DFT results

When Hf2GeS4Se2 in Cm is calculated with r2SCAN+D3(BJ), the mean distance from the Ge site to its 6 nearest neighbours is 2.549 Å.

When monoclinic In$_{3}$Al$_{3}$As$_{2}$N$_{3}$Sb in Cm is calculated with PET-OMAD-S (machine-learned potential), the bulk modulus is 87 GPa.

We ran HSE on monoclinic Rb$_{2}$NaTlI$_{4}$ in P2/m and found that its calculated band gap is 4.12 eV.

When cubic BaPt$_{4}$Mg in F-43m is calculated with GGA-PBEsol, the volume is 18.9 Å³ per atom.

We ran PET-OMAD-S (machine-learned potential) on orthorhombic CaAg$_{3}$Ga$_{2}$ in Cmmm (remark: without LO-TO splitting) and found that its top optical phonon is 223 cm⁻¹.

When trigonal ZnCd$_{2}$Te$_{3}$ in P3m1 is calculated with GGA-PBEsol (remark: without LO-TO splitting), the top optical phonon is 188 cm⁻¹.

We ran HSE on A15 V$_{3}$Ga in Pm-3n and found that its volume is 13.3 Å³ per atom.

When rhombohedral InGa$_{3}$P$_{3}$Bi in R3m is calculated with MACE-MPA-0 (machine-learned potential), the lowest optical phonon at the zone centre (negative if imaginary) is 21.78 cm⁻¹.

We ran HSE on NbMoGe2 in P3m1 and found that its volume is 16.3 Å³ per atom.

When tetragonal HfZrRu$_{2}$Sb$_{2}$ in P-4m2 (uniaxial strain ε = -1.2% along [110]) is calculated with rVV10, the volume is 21.6 Å³ per atom.

When orthorhombic In$_{3}$Ga$_{2}$P$_{4}$As in Imm2 ((001) biaxial strain, ε$_{∥}$ = -1.5%, ε$_{⊥}$ = 0) is calculated with r2SCAN+rVV10, the energy relative to the unstrained cell is 5.698 meV/atom and the mean in-plane stress, positive in tension is -2.653 GPa.

When trigonal KAsS$_{2}$ in P-3m1 is calculated with GGA-PBEsol, the static permittivity is 164.7.

When tetragonal ordered Hg$_{0.75}$Zn$_{0.25}$Te in I-42m is calculated with optB88-vdW, the energy of formation is -0.16 eV per atom.

We ran r²SCAN on cubic Ca$_{4}$Ru in Pm-3m and found that its lowest optical phonon at the zone centre (negative if imaginary) is 46.47 cm⁻¹.

We ran HSE on NaMgBi in F-43m and found that its calculated smallest direct gap is 0.579 eV.

We ran r²SCAN on tetragonal LiZn$_{2}$AlO$_{4}$ in I-42m (remark: without LO-TO splitting) and found that its top optical phonon is 710 cm⁻¹.

We ran HSE on MnRuRhGe in F-43m and found that its lowest optical phonon at the zone centre (negative if imaginary) is 194.7 cm⁻¹.

We ran GGA-PBEsol on Mo4AlSiN2 in P-6m2 and found that its lowest optical phonon at the zone centre (negative if imaginary) is 22.52 cm⁻¹.

When cubic YRhTe in F-43m (under biaxial strain of -0.8% in the (111) plane) is calculated with PET-MAD-S 1.6 (machine-learned potential), the volume is 22.8 Å³ per atom.

We ran GGA-PBEsol on Na2CaGeCl6 in R3 and found that its static permittivity is 11.8.

We ran GGA-PBEsol on monoclinic FrAu$_{2}$CuS$_{2}$ in C2/m and found that its lowest optical phonon at the zone centre (negative if imaginary) is 38.48 cm⁻¹, its mean electronic relative permittivity is 5.883 and its long-wavelength refractive index (mean over directions) is 2.425.

When trigonal Ti$_{3}$MoAl$_{2}$ in P-3m1 is calculated with DFT-LDA, the density of states within about 0.2 eV of the Fermi level is 0.450 states/eV per atom.

We ran HISS on hexagonal NbNiCuAl in P6$_{3}$mc (constrained to the ZrNiCuAl lattice) and found that its density of states within about 0.2 eV of the Fermi level is 0.350 states/eV per atom.

We ran rMS-RPBEl on TiS2 in Pca21 (on the lattice of HfS2) and found that its calculated smallest direct gap is 0.743 eV.

We ran DD-r2SCANH on Cd₅SSeTe₃ in R3m (+1.6% uniaxial deformation along [0001], cell otherwise fixed) and found that its calculated smallest direct gap is 1.218 eV.

We ran HISS+SOC on tetragonal MgAu$_{2}$SiSe$_{4}$ in I-42m and found that its calculated band gap is 1.21 eV.

When orthorhombic Al$_{3}$GaPAsSb$_{2}$ in Amm2 is calculated with GGA-PBEsol (remark: without LO-TO splitting), the top optical phonon is 379 cm⁻¹.

When tetragonal AgMg$_{2}$GaO$_{4}$ in I-42m (under +3.38% shear between [001] and [100]) is calculated with r²SCAN (remark: without LO-TO splitting), the top optical phonon is 651 cm⁻¹.

We ran SevenNet-l3i5 (machine-learned potential) on monoclinic In$_{3}$GaSb$_{2}$As$_{2}$ in Cm and found that its volume is 31.4 Å³ per atom.

We ran HSE on wolframite-type GaTaO$_{4}$ ((001) biaxial strain, ε$_{∥}$ = +2.4%, ε$_{⊥}$ = 0) and found that its calculated band gap is 5.06 eV. When unstrained GaTaO4 (P2/c) is measured, the band gap is 4.61 eV (powder, diffuse reflectance).

When cubic Mg$_{6}$TiO$_{8}$ in Fm-3m (uniaxial strain ε = +0.75% along [001]) is calculated with DSH, the calculated smallest direct gap is 7.753 eV.

We ran GAM on monoclinic AgTlSe$_{2}$ in C2/m (remark: doubtful: this method may have relaxed the cell to another structure than the given one) and found that its density of states within about 0.4 eV of the Fermi level is 0.480 states/eV per atom.